Zr2Ta2CN (P2/m); r2SCAN+D3(BJ); V/N 14.8 Å^3/atom
Sc₆SbAs₂Se₃ (C2/m, #12); r2SCAN+SOC; V/N 21.2 Å^3/atom
TaRhCoZn (I4̄m2, #119), at 5 gigapascals; PBEsol; V/N 13.1 Å^3/atom
W3Mo (Pm-3n); MS-B86bl; V/N 16.0 Å^3/atom
PbGe₂Si₂ (R3m, #160); r2SCAN+rVV10; V/N 24.6 Å^3/atom
lithium indium sulfide (R3̄m, #166); CAM-B3LYP; V/N 18.7 Å^3/atom [experiment: LiInS2 (Pna21): volume 22.43 Å³/atom (diffraction)]
W2IrPt (Cmmm); r2SCAN+SOC; V/N 15.0 Å^3/atom
Sn2Cd2ZnTe5 (R3m); PET-OMat-S+D3(BJ) (machine-learned potential); V/N 36.7 Å^3/atom
BaCa2LaCu (P4/mmm); r²SCAN; V/N 39.6 Å^3/atom
HfPt₃S₈ (P3̄m1, #164); MACE-MPA-0+D3(BJ) (machine-learned potential); V/N 19.0 Å^3/atom
zinc aluminate spinel, under biaxial strain of -1.5% in the (001) plane; PET-MAD-S 1.6 (machine-learned potential); V/N 9.3 Å^3/atom [experiment: unstrained ZnAl2O4 (Fd-3m): volume 9.46 Å³/atom (diffraction)]
rock salt sodium bromide (Fm3̄m, #225); r²SCAN; V/N 26.1 Å^3/atom [experiment: volume 26.65 Å³/atom (305 K, diffraction)]